compound & symmetry & case & method & remark & volume [A^3/atom] & measured \\
\hline
ordered In$_{0.5}$Ga$_{0.5}$P$_{0.5}$As$_{0.5}$ & Pmm2, No. 25 & - & GGA-PBE & - & 25.0 & - \\
bismuth disulfide & C2/m, No. 12 & - & PBE+D3(BJ) & - & 23.2 & - \\
tin dioxide & P3$_2$21, No. 154 & - & GGA-PBEsol & - & 16.5 & SnO2 (P42/mnm): volume 11.92 Å³/atom (diffraction) \\
WAlN$_2$ & P3m1, No. 156 & biaxially strained by +3% in the (0001) plane & SevenNet-0 (machine-learned potential) & - & 12.1 & - \\
chromium nitride & P6$_3$/mmc, No. 194 & - & GGA-PBE & doubtful & 8.1 & CrN (Fm-3m): volume 8.92 Å³/atom (diffraction) \\
tetragonal GeBiSbTe4 & I-4m2 & - & GGA-PBE & - & 33.0 & - \\
ordered CdS$_{0.6}$Se$_{0.4}$ & R3m, No. 160 & biaxially strained by +2% in the (0001) plane & GGA-PBEsol & - & 26.6 & - \\
ordered In$_{0.5}$Ga$_{0.5}$Bi & P-4m2, No. 115 & - & GGA-PBE & - & 37.3 & - \\